Simulation summary

GGA-PBEsol run on Pb3 S3 Se2 Sn2 (space group R3m), pressurized to 1 GPa finished: V/N = 25.5 Å^3/atom
r²SCAN run on Ba1 La1 O5 V2 (space group P4/mmm) finished: V/N = 13.4 Å^3/atom
PET-OMAD-S (machine-learned potential) run on ordered In0.2Al0.8Sb (space group I-4) finished: V/N = 30.1 Å^3/atom
r²SCAN run on Ga1 In1 P1 Sb1 (space group P4/nmm) finished: V/N = 22.9 Å^3/atom
PET-MAD-S 1.6 (machine-learned potential) run on HgTlGaSnBr4 (space group Cm) finished: V/N = 32.6 Å^3/atom
GGA-PBEsol run on Ag1 Cr2 O8 Sc1 (space group I-4m2), pressurized to 7.5 GPa finished: V/N = 11.5 Å^3/atom
r²SCAN run on HP-Bi2O3 (space group P31c), -0.8% biaxial strain in the (10-10) plane finished: V/N = 15.8 Å^3/atom [experiment: unstrained Bi2O3 (P-421c): volume 16.88 Å³/atom (diffraction)]
GGA-PBEsol run on Al2 Pt2 Rh1 Ru1 (space group P-4m2) finished: V/N = 16.6 Å^3/atom
r²SCAN run on O4 W1 Zr1 (space group Cmmm) finished: V/N = 12.1 Å^3/atom
rev-vdW-DF2 run on AsN (arsenic nitride) (space group Cm) finished: V/N = 24.0 Å^3/atom
PET-MAD-S 1.6+D3(BJ) (machine-learned potential) run on Be4 Mg3 Se2 Te5 (space group R3m) finished: V/N = 24.8 Å^3/atom
GGA-PBEsol run on MoV (space group Pm-3m) finished: V/N = 14.0 Å^3/atom
r²SCAN run on Ti2Bi (space group I4/mmm), +2% biaxial strain in the (100) plane finished: V/N = 20.7 Å^3/atom
PET-MAD-S 1.6+D3(BJ) (machine-learned potential) run on CsNa2CuO2 (space group I4/mmm) finished: V/N = 17.2 Å^3/atom
GGA-PBEsol run on B2NP (space group R3m), -0.75% biaxial strain in the (0001) plane finished: V/N = 8.6 Å^3/atom
rMS-RPBEl run on Mg1 Nb1 Ni1 Ru1 (space group F-43m) finished: V/N = 14.7 Å^3/atom
r2SCAN+SOC run on Ga3 Mg1 Pt1 (space group I4mm) finished: V/N = 17.6 Å^3/atom
r2SCAN+D3(BJ)-ATM+SOC run on Ti3InN (space group Pm-3m), -2% biaxial strain in the (001) plane finished: V/N = 14.4 Å^3/atom
r2SCAN+rVV10 run on Cd1 S1 Te3 Zn3 (space group R3m) finished: V/N = 27.2 Å^3/atom
r2SCAN+SOC run on Hf2 Li1 N1 Zr1 (space group P4/mmm) finished: V/N = 17.4 Å^3/atom
SevenNet-0 (machine-learned potential) run on Bi1 Se4 Tl2 Y1 (space group P2/m) finished: V/N = 30.3 Å^3/atom
r2SCAN+SOC run on Al1 Si1 W6 (space group Pm-3) finished: V/N = 15.1 Å^3/atom
r2SCAN+D3(BJ)-ATM run on InVO4 (indium vanadate) (space group Pnc2) finished: V/N = 11.3 Å^3/atom [experiment: InVO4 (Cmcm): volume 13.53 Å³/atom (diffraction)]
LDA run on ordered CdS0.75Se0.25 (space group Cm) finished: V/N = 25.1 Å^3/atom
GGA-PBEsol run on Sr2IrRuFe2Ge4 (space group C222) finished: V/N = 18.0 Å^3/atom
GGA-PBEsol run on Ba2SrWO6 (space group C2/m) finished: V/N = 15.5 Å^3/atom
PET-OMAD-S (machine-learned potential) run on ordered Cd0.25Mg0.75O (space group Cmmm) finished: V/N = 10.4 Å^3/atom
r²SCAN run on Na1 Nb2 O6 Rb1 (space group Pm) (remark: doubtful: the cell's symmetry or starting geometry may have kept it from a lower structure) finished: V/N = 13.1 Å^3/atom
TM run on S1 Se2 Sr3 (space group Immm) finished: V/N = 29.3 Å^3/atom
SevenNet-l3i5 (machine-learned potential) run on Cd1 In2 O6 Si1 (space group R-3) finished: V/N = 11.8 Å^3/atom
SevenNet-l3i5 (machine-learned potential) run on Mg1 Ni1 P1 (space group P-6m2) finished: V/N = 14.8 Å^3/atom
r²SCAN run on Cu2 S2 Sc2 Se1 Te1 (space group Cm) finished: V/N = 20.8 Å^3/atom